[GGA-PBE] westerveldite (iron arsenide): cell volume per atom = 14 Å³ per atom [experimental value: volume 13.81 Å³/atom (diffraction)]